Simulation summary

r2SCAN+rVV10 predicts that Co2MnSe4 [C2/m] has a maximum atomic magnetic moment μ<sub>max</sub> of 4.03 μ_B, a saturation magnetisation μ_0M_s of 0.47 T, a spin polarization ratio at the Fermi energy (absolute value) of 100 % and an energy of the lowest non-ferromagnetic order relative to the ferromagnetic state of 9 meV per magnetic atom.
r2SCAN+U gives BIn<sub>11</sub>O<sub>48</sub>W<sub>12</sub> [Cmm2] (remark: the magnetic order is undecided) a maximum atomic magnetic moment μ<sub>max</sub> of 0.45 μ_B, a saturation magnetisation μ_0M_s of 0.08 T and an energy of the lowest non-ferromagnetic order relative to the ferromagnetic state of 0.0 meV per magnetic atom.
r2SCAN meta-GGA predicts that Co<sub>2</sub>Hf<sub>2</sub>Si<sub>3</sub>Ti [Cmcm] (remark: the magnetic order is undecided) has a maximum atomic magnetic moment μ<sub>max</sub> of 0.71 μ_B, a saturation magnetisation μ_0M_s of 0.00 T, a spin polarization ratio at the Fermi energy (absolute value) of 0.00 % and an energy of the lowest non-ferromagnetic order relative to the ferromagnetic state of -1 meV per magnetic atom.
r2SCAN meta-GGA gives Cr<sub>3</sub>N [C222<sub>1</sub>] a maximum atomic magnetic moment μ<sub>max</sub> of 2.34 μ_B, a saturation magnetisation μ_0M_s of 0.00 T, a spin polarization ratio at the Fermi energy (absolute value) of 0.00 % and an energy of the lowest non-ferromagnetic order relative to the ferromagnetic state of -254 meV per magnetic atom.
PBE0 gives Ba<sub>7</sub>BiO<sub>16</sub> [P1] a maximum atomic magnetic moment μ<sub>max</sub> of 0.13 μ_B and a saturation magnetisation μ_0M_s of 0.00 T.
r2SCAN meta-GGA predicts that LiNiO<sub>6</sub>Pb<sub>2</sub> [P1] (remark: the magnetic order is undecided) has a maximum atomic magnetic moment μ<sub>max</sub> of 0.83 μ_B, a saturation magnetisation μ_0M_s of 0.10 T, a spin polarization ratio at the Fermi energy (absolute value) of 68 % and an energy of the lowest non-ferromagnetic order relative to the ferromagnetic state of 0.0 meV per magnetic atom.
r2SCAN+rVV10 predicts that TiZn<sub>4</sub> [R-3m] has a maximum atomic magnetic moment μ<sub>max</sub> of 0.61 μ_B, a saturation magnetisation μ_0M_s of 0.00 T, a spin polarization ratio at the Fermi energy (absolute value) of 0.00 % and an energy of the lowest non-ferromagnetic order relative to the ferromagnetic state of -10 meV per magnetic atom.
r2SCAN+rVV10 gives CrIn<sub>2</sub>Te<sub>4</sub> [P-3m1] (remark: the magnetic order is undecided) a maximum atomic magnetic moment μ<sub>max</sub> of 3.73 μ_B, a saturation magnetisation μ_0M_s of 0.20 T, a spin polarization ratio at the Fermi energy (absolute value) of 67 % and an energy of the lowest non-ferromagnetic order relative to the ferromagnetic state of 0.0 meV per magnetic atom.
Experiment gives Ce2MgSi2 (P4/mbm) an ordered moment of 1.4 μB (for Ce, at 2 K, by neutron diffraction, on a single crystal). r2SCAN meta-GGA predicts that Ce2MgSi2 [P4/mbm] (remark: the magnetic order is undecided) has a maximum atomic magnetic moment μ<sub>max</sub> of 0.90 μ_B, a saturation magnetisation μ_0M_s of 0.19 T, a spin polarization ratio at the Fermi energy (absolute value) of 43 % and an energy of the lowest non-ferromagnetic order relative to the ferromagnetic state of 1 meV per magnetic atom.
r2SCAN meta-GGA gives BiY<sub>5</sub>Zn<sub>2</sub> [I4/mcm] (remark: the magnetic order is undecided) a maximum atomic magnetic moment μ<sub>max</sub> of 0.05 μ_B, a saturation magnetisation μ_0M_s of 0.02 T, a spin polarization ratio at the Fermi energy (absolute value) of 35 % and an energy of the lowest non-ferromagnetic order relative to the ferromagnetic state of 0.0 meV per magnetic atom.
r2SCAN+U gives AsCa<sub>8</sub>Fe<sub>8</sub>La<sub>8</sub>O<sub>48</sub>Sn<sub>7</sub> [P1] (remark: the magnetic order is undecided) a maximum atomic magnetic moment μ<sub>max</sub> of 4.01 μ_B, a saturation magnetisation μ_0M_s of 0.01 T and an energy of the lowest non-ferromagnetic order relative to the ferromagnetic state of -19 meV per magnetic atom.
r2SCAN+U predicts that Al<sub>16</sub>Ni<sub>7</sub>O<sub>32</sub>Sn [Cm] has a maximum atomic magnetic moment μ<sub>max</sub> of 1.67 μ_B, a saturation magnetisation μ_0M_s of 0.04 T and an energy of the lowest non-ferromagnetic order relative to the ferromagnetic state of -8 meV per magnetic atom.
r2SCAN meta-GGA gives RuTe<sub>4</sub>Zr<sub>4</sub> [I4/m] (remark: the magnetic order is undecided) a maximum atomic magnetic moment μ<sub>max</sub> of 1.26 μ_B, a saturation magnetisation μ_0M_s of 0.00 T and a spin polarization ratio at the Fermi energy (absolute value) of 0.00 %.
When FeNdO3 (Pnma) is measured, the ordered moment is 4.57 μB (for Fe, 43 K, neutron powder diffraction) and the saturation magnetisation is 0.0062 T (orthorhombically distorted perovskite). r2SCAN+U predicts that orthorhombic FeNdO<sub>3</sub> (remark: 4f moments left out) has a maximum atomic magnetic moment μ<sub>max</sub> of 3.93 μ_B, a saturation magnetisation μ_0M_s of 0.00 T and an energy of the lowest non-ferromagnetic order relative to the ferromagnetic state of -228 meV per magnetic atom.
r2SCAN+U gives Ni<sub>2</sub>O<sub>7</sub>V<sub>2</sub> [P2<sub>1</sub>/c] (remark: the magnetic order is undecided) a maximum atomic magnetic moment μ<sub>max</sub> of 1.69 μ_B, a saturation magnetisation μ_0M_s of 0.00 T and an energy of the lowest non-ferromagnetic order relative to the ferromagnetic state of -3 meV per magnetic atom.
Measurements on DyMn2Ge2 (I4/mmm) find an ordered moment of 10.2 μB (for Dy, neutron diffraction). r2SCAN meta-GGA gives DyMn2Ge2 [I4/mmm] (remark: 4f moments left out) a maximum atomic magnetic moment μ<sub>max</sub> of 3.53 μ_B, a saturation magnetisation μ_0M_s of 0.00 T, a spin polarization ratio at the Fermi energy (absolute value) of 0.00 % and an energy of the lowest non-ferromagnetic order relative to the ferromagnetic state of -55 meV per magnetic atom.
Measurements on F2Mn (P42/mnm) find an ordered moment of 5 μB (rutile, for Mn). r2SCAN meta-GGA gives rutile-type F<sub>2</sub>Mn a maximum atomic magnetic moment μ<sub>max</sub> of 4.22 μ_B, a saturation magnetisation μ_0M_s of 0.00 T and an energy of the lowest non-ferromagnetic order relative to the ferromagnetic state of -32.2 meV per magnetic atom.
r2SCAN meta-GGA predicts that Al<sub>2</sub>Ga<sub>2</sub>Mn<sub>3</sub> [P4/mmm] has a maximum atomic magnetic moment μ<sub>max</sub> of 3.19 μ_B, a saturation magnetisation μ_0M_s of 0.00 T, a spin polarization ratio at the Fermi energy (absolute value) of 0.00 % and an energy of the lowest non-ferromagnetic order relative to the ferromagnetic state of -32 meV per magnetic atom.
r2SCAN meta-GGA predicts that Ir<sub>2</sub>O<sub>6</sub>Sc [P2<sub>1</sub>/m] (remark: the magnetic order is undecided) has a maximum atomic magnetic moment μ<sub>max</sub> of 0.20 μ_B, a saturation magnetisation μ_0M_s of 0.00 T and an energy of the lowest non-ferromagnetic order relative to the ferromagnetic state of -1 meV per magnetic atom.
HSEsol predicts that O<sub>48</sub>Sc<sub>7</sub>TaW<sub>12</sub> [P1] (remark: the magnetic order is undecided) has a maximum atomic magnetic moment μ<sub>max</sub> of 0.48 μ_B and a saturation magnetisation μ_0M_s of 0.02 T.
As measured, MnNi3 (Pm-3m) has an ordered moment of 3.18 μB (powder, for Mn, ordered, W = 0.905, neutron diffraction) and a saturation magnetisation of 1 T (L1_2). OFR2 gives L12 MnNi3 [Pm-3m] a maximum atomic magnetic moment μ<sub>max</sub> of 3.24 μ_B, a saturation magnetisation μ_0M_s of 1.35 T, a spin polarization ratio at the Fermi energy (absolute value) of 10 % and an energy of the lowest non-ferromagnetic order relative to the ferromagnetic state of 67 meV per magnetic atom.
r2SCAN meta-GGA gives GeS<sub>2</sub>Sc<sub>4</sub> [R-3m] a maximum atomic magnetic moment μ<sub>max</sub> of 0.34 μ_B, a saturation magnetisation μ_0M_s of 0.12 T, a spin polarization ratio at the Fermi energy (absolute value) of 1 % and an energy of the lowest non-ferromagnetic order relative to the ferromagnetic state of 5 meV per magnetic atom.
r2SCAN+U gives Cs<sub>2</sub>NiO<sub>2</sub> [I4/mmm] a maximum atomic magnetic moment μ<sub>max</sub> of 1.34 μ_B, a saturation magnetisation μ_0M_s of 0.00 T and an energy of the lowest non-ferromagnetic order relative to the ferromagnetic state of -3 meV per magnetic atom.
r2SCAN meta-GGA gives Bi<sub>17</sub>NiO<sub>36</sub>Y<sub>6</sub> [P1] (remark: the magnetic order is undecided) a maximum atomic magnetic moment μ<sub>max</sub> of 1.82 μ_B, a saturation magnetisation μ_0M_s of 0.03 T and an energy of the lowest non-ferromagnetic order relative to the ferromagnetic state of 0.0 meV per magnetic atom.
r2SCAN+U gives Cr<sub>5</sub>N<sub>6</sub> [P6<sub>3</sub>/mcm] a maximum atomic magnetic moment μ<sub>max</sub> of 2.32 μ_B, a saturation magnetisation μ_0M_s of 0.00 T and a spin polarization ratio at the Fermi energy (absolute value) of 0.00 %.
r2SCAN meta-GGA predicts that GeVZr [P4/nmm] has a maximum atomic magnetic moment μ<sub>max</sub> of 0.94 μ_B, a saturation magnetisation μ_0M_s of 0.00 T, a spin polarization ratio at the Fermi energy (absolute value) of 0.00 % and an energy of the lowest non-ferromagnetic order relative to the ferromagnetic state of -12 meV per magnetic atom.
HSE06 hybrid DFT gives Gd<sub>7</sub>LuNi<sub>8</sub>O<sub>16</sub> [P-1] a maximum atomic magnetic moment μ<sub>max</sub> of 6.88 μ_B, a saturation magnetisation μ_0M_s of 0.21 T and an energy of the lowest non-ferromagnetic order relative to the ferromagnetic state of -6 meV per magnetic atom.
r2SCAN+rVV10 gives In<sub>31</sub>MnSe<sub>16</sub>Sn<sub>16</sub> [P2] (remark: the magnetic order is undecided) a maximum atomic magnetic moment μ<sub>max</sub> of 4.08 μ_B, a saturation magnetisation μ_0M_s of 0.00 T and an energy of the lowest non-ferromagnetic order relative to the ferromagnetic state of -2 meV per magnetic atom.
When C2CuN2S2 (P-1) is measured, the ordered moment is 0.3 μB (for Cu, at 1.4 K, by neutron diffraction, on a powder). r2SCAN+rVV10 predicts that C<sub>2</sub>CuN<sub>2</sub>S<sub>2</sub> [P-1] has a maximum atomic magnetic moment μ<sub>max</sub> of 0.48 μ_B, a saturation magnetisation μ_0M_s of 0.00 T and an energy of the lowest non-ferromagnetic order relative to the ferromagnetic state of -19 meV per magnetic atom.
r2SCAN+U gives AsCo<sub>2</sub>HO<sub>5</sub> [Pnnm] a maximum atomic magnetic moment μ<sub>max</sub> of 2.62 μ_B, a saturation magnetisation μ_0M_s of 0.00 T and an energy of the lowest non-ferromagnetic order relative to the ferromagnetic state of -12 meV per magnetic atom.
r2SCAN meta-GGA gives Ca2NiTeO6 [P21/c] a maximum atomic magnetic moment μ<sub>max</sub> of 1.65 μ_B, a saturation magnetisation μ_0M_s of 0.00 T and an energy of the lowest non-ferromagnetic order relative to the ferromagnetic state of -7 meV per magnetic atom.
r2SCAN meta-GGA predicts that UNiSi [Pnma] has a maximum atomic magnetic moment μ<sub>max</sub> of 1.39 μ_B, a saturation magnetisation μ_0M_s of 0.00 T, a spin polarization ratio at the Fermi energy (absolute value) of 0.00 % and an energy of the lowest non-ferromagnetic order relative to the ferromagnetic state of -16 meV per magnetic atom.